ordered Sc0.5Ga0.5N (Pmmn, No. 59)
functional: GGA-PBE
volume: 10.7 Å³/atom

W2IrNi (Pmmm)
functional: PET-OMat-S (machine-learned potential)
volume: 14.4 Å³/atom

Mo2AlC MAX phase (P63/mmc, No. 194), pressurized to 3 GPa
functional: r²SCAN
volume: 13.0 Å³/atom

In3P2Sb (P3m1, No. 156), biaxial ε_∥ = -2%, (0001) plane
functional: PET-OMAD-S (machine-learned potential)
volume: 27.5 Å³/atom

W2S3Se (Cm)
functional: vdW-DF-cx
volume: 18.3 Å³/atom

RuCo2PdSi8 (Pmmm, No. 47), pressurized to 16 GPa
functional: GGA-PBEsol
volume: 12.7 Å³/atom

ordered Zr0.5Hf0.5N (P-6m2, No. 187)
functional: PET-OMat-S (machine-learned potential)
volume: 11.9 Å³/atom

ordered Ga0.5Al0.5Bi (P3m1, No. 156), uniaxially strained by -3% along [0001]
functional: PET-OMat-S (machine-learned potential)
volume: 33.2 Å³/atom

TlGaAlP3 (Imm2, No. 44)
functional: MACE-MPA-0 (machine-learned potential)
volume: 22.9 Å³/atom

Ti3Ta2Nb2N7 (R3m, No. 160)
functional: PET-OMAD-S (machine-learned potential)
volume: 10.0 Å³/atom

hcp Cu (P63/mmc, No. 194)
functional: GGA-PBEsol
volume: 11.4 Å³/atom
observed: Cu (Fm-3m): volume 11.81 Å³/atom (diffraction)

CrFe2 (Fmmm), -0.5% biaxial strain in the (001) plane
functional: MEAM (force field)
volume: 11.7 Å³/atom

Y2GeSiO7 (Cm, No. 8), uniaxially strained by +3% along [001]
functional: SevenNet-0 (machine-learned potential)
volume: 14.1 Å³/atom

CoNi3Ge2Si2 (Pm, No. 6)
functional: SevenNet-l3i5 (machine-learned potential)
volume: 12.8 Å³/atom

MgTi4O8 (R-3m, No. 166), biaxial ε_∥ = +0.5%, (0001) plane
functional: LDA
volume: 10.8 Å³/atom

LiInHf2O6 (Pmm2, No. 25)
functional: PW91
volume: 14.6 Å³/atom